Calculated properties

Compound, observed, Functional, Cell parameter a [Å], Crystal density [g cm⁻³], Average nearest-neighbor distance [Å], Shortest interatomic distance involving Ni [Å]
CaF2-type nickel disilicide, "a = 5.406 Å (cubic Fm-3m, diffraction), density = 4.83 g/cm³", PBEsol, 5.388, 4.878, 2.333, 2.333